Calculated properties

Compound, Symmetry, System, Theory, Remark, Result, experiment
ordered Hf0.5Zr0.5O2, P-4m2, at p = 20 GPa, DFT (PBE), -, "length of lattice vector a 3.519 angstrom; c-axis lattice parameter 5.028 angstrom; theoretical density 8.897 g/cm³; mean nearest-neighbour (NN) spacing 2.067 angstrom; ⟨dNN⟩ (Zr site, 4-fold coordination) 2.072 angstrom", -
Ba2F2ClI, P4mm, uniaxial [110] strain of -1%, DFT (LDA), -, volume per atom 24.4 Å³ per atom, -
ordered GaP0.25As0.75, Amm2, (001)-plane biaxial strain: +1.5%, PET-OMat-S (machine-learned potential), without LO-TO splitting, highest-frequency Γ mode without LO–TO splitting 315 cm-1, -
ordered In0.5Al0.5Sb, P-4m2, -, DFT (PBEsol), -, isotropic shear modulus μ (Hill approximation) 24.55 GPa; Hill-averaged Young's modulus 62.98 GPa; single-crystal elastic constant C11 86.38 GPa; single-crystal elastic constant C12 22.41 GPa; single-crystal elastic constant C13 37.08 GPa, -
NiPd, P-6m2, lattice fixed to that of NiCu, DFT (PBE), -, theoretical band gap 0.00 eV, -
hcp La, P63/mmc, -, PET-OMat-S (machine-learned potential), -, volume per atom 37.6 Å³ per atom, La (Fm-3m): volume = 37.13 Å³/atom (diffraction)
NbWS2Se2, P-6m2, uniaxial [0001] strain of +1.5%, PBE+D3(BJ), -, "mean density of states in a window of roughly ±0.2 eV centred on EF 0.479 states/eV per atom; strain energy 0.641 meV atom⁻¹; σ (uniaxial, tension positive) 0.881 GPa", -
berlinite (AlPO4), -, "[11-20] axis strained by +3%, remaining dimensions unchanged", CHGNet 0.3.0 (machine-learned potential), -, "strain energy 2.100 meV atom⁻¹; σ (uniaxial, tension positive) 1.708 GPa", -
thortveitite (Sc2Si2O7), C2/m, +1% biaxial strain in the (001) plane, DFT (PBEsol), -, longest Si bond length in the first coordination shell 1.644 angstrom; strain perpendicular to the (001) plane -1.022 %, -
PbHgS2, R-3m, at 8 GPa, DFT (r2SCAN), doubtful: the gap is so narrow that the bands may be crossed or inverted, theoretical minimum direct band gap 1.190 eV, -
HfW3Se8, P1, -, GFN1-xTB (tight binding), -, volume per atom 20.3 Å³ per atom, -
GaAs, -, atomically thin sheet, DFT (LDA), -, EA 5.14 eV, -
wurtzite GaN, P63mc, +0.75% biaxial strain in the (0001) plane, GW (G0W0@PBE), -, theoretical minimum direct band gap 2.832 eV, "unstrained GaN (wurtzite, P63mc): band gap = 3.44 eV (300 K)"
LiLaCrO4, P4/nmm, -, PBE+U, -, formation enthalpy -2.75 eV per atom, -
SnGeO4, Pmn21, +1% uniaxial strain along [100], PET-OMAD-S (machine-learned potential), -, "strain energy 1.019 meV atom⁻¹; σ (uniaxial, tension positive) 3.026 GPa", -
TiN2S6, Fdd2, -, DFT (PBEsol), -, volume per atom 29.4 Å³ per atom, -